Simulation summary

Bi2Te2O5(TeO3)2 (space group P21/c, no. 14) was studied in HSE06 (on a learned potential's structures, which DFT didn't relax again where its forces were small, with any size correction from that potential's own relaxations, and in HSE06's lattice) (remark: here with no correction for the supercell's size), where its HSE06-calculated migration energy E_m of Cu_i along the easiest route equals 0.686 eV. Within DFT-r2SCAN, a (1 0 0) slab of Fe7Al (space group I4/mmm, no. 139) (slab: large) is found to have a H adsorption energy (r2SCAN) of -0.90 eV, an adsorption energy of CH3 calculated with the r²SCAN functional of 0.03 eV and a difference in adsorption energy (H minus CH3) at the r2SCAN level of -0.93 eV. Within DFT-PBEsol, a (3 0 1) slab of ScNb2Al4 (space group I4/mmm, no. 139) is found to have a surface energy per unit area of 2.01 J/m^2. Within r2SCAN+rVV10, PtHf6Mo11O48 (space group Cm) is found to have a shear modulus of 23 GPa and a Young's modulus E of 57 GPa. Within DFT-r2SCAN, RbNaSmTaO5 (space group P4/nmm, no. 129) is found to have a ΔG(*OH) of 0.93 eV, an overpotential for the oxygen evolution reaction (OER) of 1.25 V, a Gibbs free energy change for converting adsorbed OH to adsorbed O of 2.48 eV and an absolute deviation of ΔG_O − ΔG_OH from 1.6 eV of 0.88 eV. Al2TeSe2 (space group Cc, no. 9) was studied in DFT-HSE06, where its theoretical band gap equals 1.88 eV. Within r2SCAN+rVV10, a (1 0 -2) slab of SrSb2 (space group P21/m, no. 11) is found to have an ionization energy of 3.50 eV. Within r2SCAN+rVV10, NiCN2 (space group R-3m, no. 166) is found to have a cell volume per atom of 9.7 Å³/atom. Experimentally, NiCN2 (P63/mmc) has a volume of 9.98 Å³/atom (293 K, diffraction). Within r2SCAN+U, Cu3Co9O16 (space group C222, no. 21) is found to have a cell volume per atom of 9.3 Å³/atom. Sr3Lu4O9 (space group R-3, no. 148) was studied in r2SCAN+rVV10, where its heat of formation equals -3.53 eV per atom. Within DFT-r2SCAN, the (001) surface of Mg2TiO4 (space group P4122) is found to have an electron affinity at the semilocal level of 2.43 eV and a semi-local DFT ionization potential (IP) of 6.47 eV. The (120) surface of Hg4TeSe3 (space group Pmn21) was studied in r2SCAN+rVV10, where its surface energy per unit area equals 0.24 J/m^2.